In₃NAsSb (Cm), Cm chemical order, 33% hetero-pairs | SevenNet-0 (machine-learned potential) | mean atomic volume 26.3 Å^3/atom
AlAg₂NaCl₆ (Fm3̄m) | r²SCAN | mean atomic volume 23.0 Å^3/atom
Tl₂PtF₆ (P3̄m1) | r²SCAN | mean atomic volume 16.2 Å^3/atom
GaNaCl₃Br (Cm), uniaxially strained by -2.4% along [010] | PBEsol | mean atomic volume 29.0 Å^3/atom
Sr2Ni2SnSi3 (Cm) | HSE06 | mean atomic volume 19.6 Å^3/atom
NiRu₇ (Fm3̄m) | r²SCAN | mean atomic volume 13.3 Å^3/atom
CdO (P6₃mc), 4 GPa | PET-MAD-S 1.6 (machine-learned potential) | mean atomic volume 15.7 Å^3/atom [measured: CdO (Fm-3m) at ambient pressure: volume 12.94 Å³/atom (diffraction)]
C₈H₂₀Cu₂I₂N₄S₄ (P1̄), 2 GPa | r²SCAN+D3(BJ) | mean atomic volume 10.8 Å^3/atom [measured: C8H20Cu2I2N4S4 (P-1) at ambient pressure: volume 12.75 Å³/atom (296 K, diffraction)]
β-cristobalite-type GeO₂ (I4̄2d) | PET-MAD-S 1.6 (machine-learned potential) | mean atomic volume 16.0 Å^3/atom [measured: GeO2 (P42/mnm): volume 9.23 Å³/atom (diffraction)]
ZnAl₂N (Cmcm) | r²SCAN | mean atomic volume 11.9 Å^3/atom
C₆H₁₈BGaO (P2₁/c), 2 GPa | optB88-vdW | mean atomic volume 7.6 Å^3/atom [measured: C6H18BGaO (P21/c) at ambient pressure: volume 9.26 Å³/atom (190 K, diffraction)]
Au₃Sr₄Sb (I4/mmm), (001) in-plane biaxial strain of +2% | PBEsol | mean atomic volume 28.6 Å^3/atom